Simulation summary

DFT-PBEsol gives ZrWAl$_6$ (space group C2/m) ((001) in-plane biaxial strain of +2%) a lattice constant a of 9.584 Å, a lattice constant b of 3.921 Å, a lattice constant c of 7.630 Å, a density of 5.558 g/cm³, a mean distance to the nearest neighbour of 2.711 Å and a shortest distance from W to its first shell of neighbours of 2.684 Å.
PET-OMat-S (machine-learned potential) gives LaEuAl8 (space group Cmmm) a lowest optical phonon at the zone centre (negative if imaginary) of 66.98 cm⁻¹.
DFT-PBEsol predicts that SbCoS$_3$ (space group P4mm) (under an applied pressure of 5 GPa) has a density of states within about 0.2 eV of the Fermi level of 0.712 states/eV per atom.
DFT (LDA) predicts that Sn$_6$ZnS$_7$ (space group I$\bar{4}$m2) has a volume of 26.0 Å³/atom.
PBE0 gives ordered GaP$_{0.25}$As$_{0.75}$ (space group Pc) ((010) in-plane biaxial strain of +3%) a theoretical smallest direct gap of 1.795 eV. Measurements on GaP0.25As0.75 (alloy, F-43m) find a band gap of 1.72 eV (film, photoluminescence).
PBE0@PBE gives M'-YTaO$_4$ (space group P2/c) (under an applied pressure of 7.5 GPa) a theoretical band gap of 6.63 eV. Experiment gives YTaO4 (P2/c) an optical gap of 5.1 eV (at an unstated temperature, from absorption and luminescence, on a powder).
DFT-PBE predicts that RhCo4 (space group R-3m) (+1.5% uniaxial strain along [0001]) has a magnetic moment of 1.45 μB/atom.
DFT-PBEsol gives SmYAu$_2$Bi$_4$ (space group P4mm) a density of 11.90 g/cm³, a mean distance to the nearest neighbour of 3.097 Å, a lattice constant a of 4.626 Å, a lattice constant c of 9.578 Å and a mean distance from the Sm site to its 12 nearest neighbours of 3.341 Å.
rSCAN gives TaNbSe$_5$ (space group Pmm2) an electron effective mass of 0.93 m_e.
TPSS predicts that Sn (space group Ia$\bar{3}$) has a density of states within about 0.2 eV of the Fermi level of 0.302 states/eV per atom.
GFN1-xTB (tight binding) predicts that β-Si$_3$N$_4$ (uniaxial strain ∥ [0001]: -0.5%) has a volume of 11.3 Å³/atom. In experiments on unstrained Si3N4 (P63/m), the volume is 10.40 Å³/atom (295 K, diffraction).
DFT-HSE06 gives ScTaO$_4$ (space group P2$_1$/c) a theoretical band gap of 5.23 eV.
MACE-MPA-0 (machine-learned potential) gives La$_4$Zr$_3$O$_{12}$ (space group R$\bar{3}$) a lowest optical phonon at the zone centre (negative if imaginary) of 58.27 cm⁻¹.
PBE0@PBE gives GaS (space group P-6m2) a theoretical smallest direct gap of 3.108 eV. Experimentally, GaS (P63/mmc) has a smallest direct gap of 2.83 eV (single crystal, 298 K, E0 reflection peak at zone centre, possibly excitonic, same for both polarizations).
DFT-PBEsol predicts that YAlN$_2$ (space group P3m1) has an elastic constant C13 of 113.8 GPa, an elastic constant C33 of 206.0 GPa, an elastic constant C44 of 34.94 GPa, a Poisson's ratio (Hill average) of 0.360, a longitudinal speed of sound in a polycrystal of 6.777 km/s and a transverse speed of sound in a polycrystal of 3.165 km/s.
rev-vdW-DF2 gives InScO$_3$ (space group P6$_3$/mmc) ((0001) in-plane biaxial strain of +0.75%) (remark: doubtful) a hole mass (harmonic mean over directions) of 0.676 m_e.
PET-OMat-S (machine-learned potential) gives 51R-SiC (space group R3m) (+4.5% biaxial strain in the (0001) plane, other dimensions held) an energy relative to the unstrained cell of 67.97 meV/atom and a mean in-plane stress, positive in tension of 20.77 GPa.
optB88-vdW predicts that ordered Cs$_{0.5}$Rb$_{0.5}$Cl$_{0.5}$I$_{0.5}$ (space group P4mm) ((001) in-plane biaxial strain of -3.6%) has an energy relative to the unstrained cell of 15.45 meV/atom and a mean in-plane stress, positive in tension of -1.512 GPa.
DFT-PBEsol gives Mg2SO (space group P4/mmm) (-1% biaxial strain in the (001) plane) a volume of 13.6 Å³/atom.
DFT-PBEsol gives marcasite-type RuAs2 (space group Pnnm) (+1.5% uniaxial strain along [010]) a lattice constant a of 5.404 Å, a lattice constant b of 6.262 Å, a lattice constant c of 2.966 Å, a density of 8.303 g/cm³, a mean distance to the nearest neighbour of 2.457 Å and a shortest distance from Ru to its first shell of neighbours of 2.457 Å. In experiments on RuAs2 (Pnnm), a = 5.41, b = 6.17 Å (on the paper's own axes). In experiments on unstrained RuAs2 (loellingite, Pnnm), the density is 8.364 g/cm³ (298 K).
DFT-PBEsol predicts that Li2PtCd (space group F-43m) has a lowest optical phonon at the zone centre (negative if imaginary) of 133.6 cm⁻¹.
PET-OMat-S+D3(BJ) (machine-learned potential) gives an isolated sheet of SnSSe a mean in-plane Young's modulus of the sheet of 60.37 N/m.
DFT-PBE gives NbWO$_4$ (space group I$\bar{4}$m2) a volume of 11.5 Å³/atom.
EAM (force field) predicts that Ag (space group R$\bar{3}$m) (uniaxial strain ∥ [1$\bar{1}$00]: -3%) has an energy relative to the unstrained cell of 4.997 meV/atom and a uniaxial stress, positive in tension of -3.040 GPa.